{"compound": "tetragonal SnSi2", "space_group": "I41/amd, #141", "system": "-2.25% (001) biaxial strain", "method": "r2SCAN", "energy relative to the unstrained cell [meV/atom]": 10.71, "mean in-plane stress, positive in tension [GPa]": -3.202}
{"compound": "KLi2PO3S", "space_group": "Cm", "method": "PBEsol", "lowest optical phonon at the zone centre (negative if imaginary) [cm⁻¹]": 83.08, "mean electronic relative permittivity": 3.050, "long-wavelength refractive index (mean over directions)": 1.746}
{"compound": "orthorhombic BeMgCd2Te2Se2", "space_group": "Cmm2, #35", "method": "MACE-MPA-0 (machine-learned potential)", "transverse speed of sound in a polycrystal [km/s]": 1.884, "elastic Debye temperature [K]": 205.3}
{"compound": "PbSb2O6-type calcium metaantimonate", "system": "-1.5% (0001) biaxial strain", "method": "rev-vdW-DF2", "electron effective mass [electron masses]": 0.40}
{"compound": "Be2Cd3S3Te2", "space_group": "R3m", "method": "PBEsol", "lowest optical phonon at the zone centre (negative if imaginary) [cm⁻¹]": 26.84}
{"compound": "triclinic CdAlGaSe3Te", "space_group": "P1, #1", "system": "-1.5% (100) biaxial strain", "method": "r2SCAN", "lowest optical phonon at the zone centre (negative if imaginary) [cm⁻¹]": 58.57, "mean electronic relative permittivity": 6.475, "long-wavelength refractive index (mean over directions)": 2.545}
{"compound": "Hf2ZrN", "space_group": "Immm", "method": "r2SCAN", "volume [Å³ per atom]": 17.7}
{"compound": "fluorite-type chromium(IV) oxide", "space_group": "Fm-3m, #225", "method": "r2SCAN", "lowest optical phonon at the zone centre (negative if imaginary) [cm⁻¹]": 385.4}
{"compound": "tetragonal Hf3TiCN3", "space_group": "P4/mmm, #123", "method": "MACE-MPA-0 (machine-learned potential)", "elastic constant C44 [GPa]": 135.7, "Poisson's ratio (Hill average)": 0.264, "longitudinal speed of sound in a polycrystal [km/s]": 6.457, "transverse speed of sound in a polycrystal [km/s]": 3.659, "elastic Debye temperature [K]": 538.6}
{"compound": "LaAuZn2Si", "space_group": "Imm2", "method": "r2SCAN", "density of states within about 0.2 eV of the Fermi level [states/eV per atom]": 0.336, "Drude plasma energy (mean over directions) [eV]": 4.905, "resistivity times mean free path, ρλ (mean over directions) [10⁻¹⁶ Ω m²]": 15.62}
{"compound": "hexagonal RbH (rubidium hydride)", "space_group": "P63/mmc, #194", "method": "HSE06", "computed band gap [eV]": 3.80, "expt.": "RbH (Fm-3m): band gap = 4.91 eV (powder, optical transmission)"}
{"compound": "Ge6SiC", "space_group": "P3m1", "method": "PET-OMAD-S (machine-learned potential)", "volume [Å³ per atom]": 19.5}